crystal, space group, case, functional, remark, result, measured
tetragonal Sc2TeN, "P4/mmm, #123", -, DFT (PBEsol), -, elastic constant C13 30.99 GPa; elastic constant C33 243.4 GPa; elastic constant C44 38.52 GPa; Poisson's ratio (Hill average) 0.243; longitudinal speed of sound in a polycrystal 5.930 km/s; transverse speed of sound in a polycrystal 3.453 km/s, -
tetragonal MnCuCo4Sn2, "P4/mmm, #123", (001) plane strained biaxially by +1.5%, r2SCAN meta-GGA, doubtful: it relaxed to a cell whose proportions differ from the given one's by over 8%, net moment 0.99 μB per atom, -
trigonal S, "P3221, #154", (11-20) plane strained biaxially by +1.5%, r2SCAN+D3(BJ), -, volume 24.3 Å³ per atom, "unstrained S (Fddd): volume = 25.76 Å³/atom (298 K, diffraction)"
rhombohedral CuInSn2O6, "R3, #146", uniaxially strained by -1% along [11-20], r2SCAN meta-GGA, -, mean transverse strain 0.381 %, -
triclinic BaSbH, "P1, #1", -, SevenNet-0 (machine-learned potential), without LO-TO splitting, top optical phonon 3031 cm⁻¹, -
A15 Nb3Te, -, -, r2SCAN+rVV10, -, density of states within about 0.2 eV of the Fermi level 0.495 states/eV per atom, -
orthorhombic GaAlTe3, "Cmc21, #36", -, HSE12, -, computed smallest direct gap 1.698 eV; median energy of the optical transitions 4.898 eV, -
tetragonal Na2ZnSiSe4, "I-4, #82", under 4 GPa pressure, MS2, -, computed smallest direct gap 2.910 eV, -
tetragonal Pt2NiAl3, "P-4m2, #115", -, EAM (force field), -, elastic constant C11 134.9 GPa; elastic constant C12 148.0 GPa; elastic constant C13 121.5 GPa; elastic constant C33 144.2 GPa; elastic constant C44 -8.88 GPa, -
Pb2CdZnSe4, Pm, -, DFT (PBEsol), -, energy of formation -0.44 eV per atom, -
monoclinic Ca2Nb2O7, "C2/m, #12", (001) plane strained biaxially by -2%, r2SCAN meta-GGA, -, "energy relative to the unstrained cell 5.408 meV/atom; mean in-plane stress, positive in tension -2.628 GPa", -
SnPt2S3Se3, P3m1, -0.8% biaxial strain in the (0001) plane, r2SCAN+D3(BJ)-ATM, -, mean electron mass 0.50 electron masses, -